DFT results

| crystal | space group | system | theory | remark | result | expt. |
|---|---|---|---|---|---|---|
| CaY$_{2}$ZrP$_{4}$ | P2/m | neutral Zr-on-Ca antisite defect, 32-atom cell, from the pure elements | PBEsol | - | E$_{form}$ -1.25 eV | - |
| Ti5Ge3 | P63/mcm | Pb substituting for Ge, 1 in 12 | MACE-MPA-0 (machine-learned potential) | - | substitution energy 2.22 eV | - |
| Rh3Ni | I4/mmm | - | PBEsol | - | density of states within about 0.2 eV of the Fermi energy 1.529 states/eV per atom; average band velocity magnitude at E$_{F}$ 3.097 10⁵ m/s; electron spin polarization in an energy window around E$_{F}$ -2.42 %; shear modulus (VRH average) 139.9 GPa; Young's modulus E in the Hill approximation 358.1 GPa; elastic constant C$_{11}$ 391.0 GPa | - |
| Zr2Ni2In | Cmmm | (110) surface, 15.0 Å film | HSE06 | - | calculated VBM–CBM gap 0.00 eV | - |
| In$_{5}$Sb$_{2}$PS$_{3}$ | Pmm2 | - | PET-OMat-S (machine-learned potential) | - | average volume per atom 32.6 Å3/atom | - |
| SrLaIr2Ge4 | Amm2 | - | optB88-vdW | - | density of states within about 0.2 eV of the Fermi energy 0.491 states/eV per atom | - |
| (11-20)-oriented BaTiH$_{4}$ surface | R-3m | 6.9 Å film | r2SCAN | - | film thickness measured between the outermost atomic centers 6.262 Å; shortest interatomic contact 1.831 Å | - |
| (110)-oriented Rh$_{2}$NiGe surface | Fm-3m | 8.3 Å film | r2SCAN | - | work function Φ 4.67 eV | - |
| (010)-oriented InBiS$_{2}$ surface | C2/m | 9.3 Å film | HISS | doubtful: this k-mesh is coarse for a metal | valence band maximum below the vacuum level 5.07 eV | - |
| In3Al3P4Sb2 | P1 | neutral P vacancy (site 2 of 4), 24-atom cell, from the pure elements | PBEsol | - | E$_{form}$ 2.86 eV | - |
| CuAlTe2 | I-42d | Nb substituting for Cu, 1 in 8 | MS-B86bl | - | net spin magnetisation per cell 3.994 Bohr magnetons; largest on-site spin moment 2.081 Bohr magnetons | - |
| K$_{2}$NaGaAs$_{2}$ | - | thin (010)-oriented layer, about 7 Å thick | HSE06 | - | CBM depth below vacuum 1.13 eV | - |
| Ca2RhAgN | P4/mmm | - | r2SCAN+SOC | - | density of states within about 0.4 eV of the Fermi energy 0.368 states/eV per atom | - |
| CaMg$_{2}$CdTe$_{3}$Se | Immm | - | r2SCAN | - | electron effective mass 0.25 m_0 | - |
| LiTl$_{2}$SbCl$_{6}$ | C2/m | neutral Tl vacancy defect, 30-atom cell, from the pure elements | r2SCAN | - | E$_{form}$ 2.39 eV | - |
| InAlS$_{2}$ | C2/m | - | SevenNet-0 (machine-learned potential) | - | average volume per atom 27.5 Å3/atom | - |
| (010)-oriented BaMg$_{2}$S$_{3}$ surface | Immm | 12.9 Å film | WC | - | valence band maximum below the vacuum level 4.45 eV | - |
| Hf$_{6}$FeNi | C2/m | neutral Hf vacancy defect (12-fold site), 32-atom cell, from the pure elements | MACE-MPA-0 (machine-learned potential) | - | E$_{form}$ 2.43 eV | - |
| yttrium disulfide | C2/m | - | HSE06 | - | shortest interatomic contact 2.061 Å | - |
| EuHg$_{3}$ | P6$_{3}$/mmc | - | r2SCAN+SOC | not the ground state | net magnetic moment μ 1.78 μB/atom | - |
| GdIr$_{2}$Si$_{2}$ | I4/mmm | - | PBEsol | not the ground state | a 4.047 Å; c 9.951 Å; density 12.18 g/cm3; mean nearest-neighbor separation 2.535 Å; shortest interatomic contact 2.391 Å | a = 4.06, c = 9.93 Å (X-ray diffraction) |
| Ti$_{4}$NbCN$_{4}$ | R-3m | - | r2SCAN | - | density of states within about 0.4 eV of the Fermi energy 0.382 states/eV per atom | - |
| In$_{5}$AlN$_{5}$As | P1 | - | HSE06 | - | density of states within about 0.4 eV of the Fermi energy 0.051 states/eV per atom | - |
| InGa$_{3}$Se$_{4}$ | - | Al-on-Ga substitution (site 3 of 3) in a sheet, 1 in 12 | r2SCAN | doubtful | valence band maximum below the vacuum level 6.12 eV | - |
| CoPtSi | F-43m | neutral Si-on-Pt antisite defect, 24-atom cell, from the pure elements | HSE06 | doubtful: it includes the strain energy of another functional's geometry | E$_{form}$ 1.64 eV | - |
| Y$_{4}$Hf$_{4}$Zn$_{7}$Cd | C2/m | far pair | r2SCAN+SOC | - | density of states within about 0.4 eV of the Fermi energy 0.630 states/eV per atom | - |
| ZrIn$_{2}$ | - | thin (001)-oriented layer, about 14 Å thick, with Sn for the outermost In | HISS | - | calculated VBM–CBM gap 0.00 eV | - |
| (100)-oriented BaRuP surface | P4/nmm | 4.0 Å film | HSEsol+SOC | - | work function Φ 3.52 eV | - |
| Sc2In2Al3N7 | R-3m | - | HSE06 | - | calculated largest gap near E$_{F}$ 2.542 eV; calculated energy of the lowest unoccupied state relative to the highest occupied state 2.542 eV | - |
| CsCl-type ruthenium aluminide | - | Mo-on-Al substitution, 1 in 16 | PBEsol+SOC | - | density of states within about 0.4 eV of the Fermi energy 0.708 states/eV per atom | - |
| Sc$_{4}$ZrNi$_{2}$Bi | Fmmm | - | r2SCAN | - | density of states within about 0.4 eV of the Fermi energy 0.951 states/eV per atom | - |
| TaSi3C4 | Amm2 | neutral Si vacancy (site 1 of 2), 32-atom cell, from the pure elements | SOGGA | doubtful: it includes the strain energy of another functional's geometry | E$_{form}$ 3.54 eV | - |